{"compound": "rock-salt CdS", "space_group": "Fm-3m", "system": "+1% biaxial strain in the (111) plane", "method": "MACE-MPA-0 (machine-learned potential)", "volume per atom [Å³ per atom]": 21.1, "experimental value": "unstrained CdS (F-43m): volume 24.81 Å³/atom (diffraction)"}
{"compound": "KAg₂PS₄", "space_group": "I-42m", "method": "HSE06 hybrid DFT", "volume per atom [Å³ per atom]": 23.1, "experimental value": "volume 22.56 Å³/atom (diffraction)"}
{"compound": "KLi2Sb", "space_group": "R3m", "method": "DFT-LDA", "volume per atom [Å³ per atom]": 28.3}
{"compound": "scheelite-type HfSiO4", "space_group": "I41/a", "method": "r2SCAN meta-GGA", "volume per atom [Å³ per atom]": 9.7, "experimental value": "HfSiO4 (I41/amd): volume 10.73 Å³/atom (diffraction)"}
{"compound": "MgZr₃", "space_group": "Cmcm", "method": "GAM", "volume per atom [Å³ per atom]": 23.1}
{"compound": "PbGaAlTe₄", "space_group": "P4/nbm", "method": "DFT (PBEsol)", "volume per atom [Å³ per atom]": 30.9}
{"compound": "Pt₃Se₂", "space_group": "R32", "method": "MACE-MPA-0 (machine-learned potential)", "volume per atom [Å³ per atom]": 19.1}
{"compound": "GaAl₃BAs₅", "space_group": "R3m", "method": "GFN1-xTB (tight binding)", "volume per atom [Å³ per atom]": 20.4}
{"compound": "ZnCoP2O7", "space_group": "P1", "method": "HISS", "volume per atom [Å³ per atom]": 11.1, "experimental value": "ZnCoP2O7 (P21/c): volume 10.92 Å³/atom (294 K, diffraction)"}
{"compound": "BaCa₃SbTe₂Cl", "space_group": "Immm", "method": "HSE06 hybrid DFT", "volume per atom [Å³ per atom]": 34.7}
{"compound": "TaMoSi", "space_group": "Fmmm", "method": "r2SCAN meta-GGA", "volume per atom [Å³ per atom]": 15.2}
{"compound": "SnZrCl₆", "space_group": "R-3", "system": "under uniaxial strain of +1.6% in the [0001] direction", "method": "SOGGA", "volume per atom [Å³ per atom]": 27.1}